B1WC run on Ag2CdGeS4 (space group I-42m), using the Ag2CdSnS4 cell parameters finished: calculated band gap = 1.41 eV [measured: unstrained Ag2CdGeS4 (Pna21): optical gap 2.32 eV (at an unstated temperature, by diffuse reflectance spectroscopy)]
hybrid DFT (HSE06) run on CaBi2HfO6 (space group R3), -1.2% (0001) biaxial strain finished: calculated band gap = 4.35 eV
DFT-LDA run on Ba2ZrSnO6 (space group I4/m) (remark: doubtful: it includes the strain energy of another functional's geometry) finished: formation energy = -3.21 eV per atom
r2SCAN+rVV10 run on NiCu2 (space group P-62m) finished: formation energy = 0.10 eV per atom